DFT results

monoclinic C7H4BrNS in P2_1 by r2SCAN+D3(BJ) => calculated Eg^dir 2.629 eV
cubic Hf3N4 in I-43d, -3% biaxial strain in the (110) plane by SCAN => calculated Eg^dir 1.252 eV [observed: unstrained Hf3N4 (I-43d): band gap = 1.8 eV (at an unstated temperature, by x-ray absorption and emission)]